Computed values

The (11-20) surface of CuInO2 (space group P3m1) (5.2 Å film) was studied in GGA-PBE (remark: doubtful: the gap is so narrow that the bands may be crossed or inverted), where its calculated band-gap energy equals 0.03 eV. CuAlHf2O6 (space group R3, #146) was studied in r²SCAN, where its calculated band-gap energy equals 2.03 eV. BiSbTe3 (space group C2/m, #12) was studied in PBE+D3(BJ) (remark: doubtful: the gap is so narrow that the bands may be crossed or inverted), where its calculated band-gap energy equals 0.08 eV. Within vdW-DF-cx, Y4In4AlGaN10 (space group P2/m) is found to have a calculated band-gap energy of 1.35 eV. cubic GaSb was studied in LDA, where its calculated band-gap energy equals 0.15 eV. Experiment gives it a band gap of 0.81 eV (zincblende, 4 K). 3R-MoS2 (space group R3m) was studied in GW (G₀W₀@PBE), where its calculated band-gap energy equals 1.12 eV. Si5C3 (space group P-43m, #215) was studied in PBE0, where its calculated band-gap energy equals 0.00 eV. Within PBE0@PBE, Al4AsP3 (space group P-43m, #215) is found to have a calculated band-gap energy of 2.61 eV.